Simulation summary

HSE predicts that SrLa2WO7 (space group P21/c) has a calculated minimum vertical gap between the valence and conduction bands of 4.69 eV, a density of 7.00 g/cm3 and a formation energy with respect to competing phases of -10 meV atom⁻¹. r²SCAN+rVV10 gives Bi4O7 (space group No. 2) an E_form of -1.26 eV per atom. r²SCAN predicts that B6NbTa4 (space group No. 65) has a bulk modulus B of 301 GPa. r²SCAN+rVV10 gives cubic perovskite AgF3Mg an E_form of -2.79 eV per atom. r²SCAN+rVV10 predicts that Ba2O9Ti5 (space group No. 123) has a V/N of 12.2 Å³/atom. r²SCAN0 gives O5SSr2 (space group No. 12) an E_form of -2.51 eV per atom. r²SCAN predicts that AsBiCa2O6 (space group No. 36) has a V/N of 14.7 Å³/atom. In the lab, it shows a volume of 14.75 Å³/atom (diffraction). r²SCAN predicts that Mn7N2Pt (space group No. 123) has a rigidity modulus of 87 GPa and a Young's modulus of elasticity of 212 GPa. r²SCAN+rVV10 predicts that a (010) slab of OsSbTe (space group No. 14) has an E_surf of 1.45 J/m^2. GW (G0W0 from r²SCAN) predicts that argutite (germanium dioxide) (start: r²SCAN) has a calculated band gap of 4.40 eV. Measurements on it find a band gap of 4.68 eV (rutile, 10 K, optical absorption). r²SCAN gives LaLuO3 (space group Pnma) a V/N of 14.7 Å³/atom. r²SCAN gives C3CoS6Ta6 (space group No. 12) a plasma frequency anisotropy ω_p,mid/ω_p,max along the principal axes of 0.98, a planar-surface α_s of 52 %, a daylight transmittance at a film thickness of 200 nm of 0.00 %, a negative of the ratio of the real to the imaginary part of the permittivity at 555 nm of 0.00, a reflectance at 555 nm of 34 % and a reflectance difference between polarizations at 555 nm of 19 points. r²SCAN predicts that GaHf3N (space group No. 63) has an E_form of -1.13 eV per atom. r²SCAN, from the Fermi surface predicts that SrPtSn3 (space group I4mm) has a directionally averaged Drude plasma energy of 4.20 eV. r²SCAN predicts that Zr2NbGe2 (space group P4/mbm) has a density of 7.55 g/cm3, a formation energy with respect to competing phases of 17 meV atom⁻¹, a cohesive energy of the solid of 5.94 eV per atom and an electronic DOS g(E_F) of 0.38 per eV per atom. GGA-PBEsol gives CdIn2Sc (space group No. 123) an electrical resistivity of a square nanowire 8 nm wide at 300 K of 25.2 micro-ohm cm.